Computed values

| compound | symmetry | case | theory | remark | result | lab value |
|---|---|---|---|---|---|---|
| CoFeO(PO4) | Pnma, orthorhombic | - | r2SCAN+U | - | mass density 4.27 g/cm^3; decomposition energy (negative if stable) -9 meV atom⁻¹ | - |
| calcite-type strontium carbonate | R-3c, rhombohedral | - | DFT-r2SCAN | - | clamped-ion permittivity ε_∞ computed with the r2SCAN functional 2.51 | - |
| BaCu2Te2 | I4/mmm | (103) surface | r2SCAN+rVV10 | - | ionization energy 3.95 eV | - |
| NiPt | R-3m, rhombohedral | - | DFT-r2SCAN | - | ΔH_f -0.11 eV per atom | NiPt (P4/mmm): formation enthalpy -19 kJ/mol (298 K, calorimetry) |
| Hf2Ni5N | Cmcm, orthorhombic | - | DFT-r2SCAN | - | mass density 11.42 g/cm^3; decomposition energy (negative if stable) 66 meV atom⁻¹; cohesive energy E_c 5.77 eV per atom; Fermi-level density of states 0.64 per eV per atom | - |
| CoIr | Pnma, orthorhombic | - | DFT-r2SCAN | - | stabilisation energy of spiral magnetic order with respect to the lowest-energy collinear order 0.0 meV per magnetic atom; spin-spiral twist rate q 0 ° per nm; angular deviation δθ from collinearity for the nearest twisted spin pair in the magnetic spiral 0.00 deg; fractional lowering of the spin-twist energy by competing exchange 70 % | - |
| K3MnGa2O6(OH)4 | Cm, monoclinic | - | DFT-r2SCAN | - | ΔH_f -1.60 eV per atom | - |
| PdRu2O4 | Pm | - | DFT-r2SCAN | - | ΔH_f -0.97 eV per atom | - |
| Ca6BiO8 | Fm-3m | - | DFT-r2SCAN | - | ΔH_f -2.77 eV per atom | - |
| β-Mn-type Mo3Al2C(211) | - | - | DFT-r2SCAN | - | E_surf 2.29 J m-2 | - |
| SrCo2NbN3 | Cmcm | - | DFT-r2SCAN | the magnetic order is undecided | net spin moment 0.54 μ_B/atom | - |
| BaYScZrO6 | R3 | - | DFT-r2SCAN | - | volume 13.9 Å^3/atom | - |
| LaIn3O6 | P21/m, monoclinic | - | DFT-r2SCAN | - | ΔH_f -2.26 eV per atom | - |
| FeIrO3 | P63/mmc, hexagonal | - | r2SCAN, by a search for non-collinear orders | - | net magnetisation with non-collinear spins allowed 0.00 μB per formula unit | - |
| ScSi3N5 | P21/m | - | DFT-r2SCAN | - | mass density 3.40 g/cm^3; decomposition energy (negative if stable) 77 meV atom⁻¹; cohesive energy E_c 6.07 eV per atom | - |
| RaOs2O6 | P-31m | - | DFT-r2SCAN | - | shear modulus of elasticity 35 GPa; Young's modulus 93 GPa | - |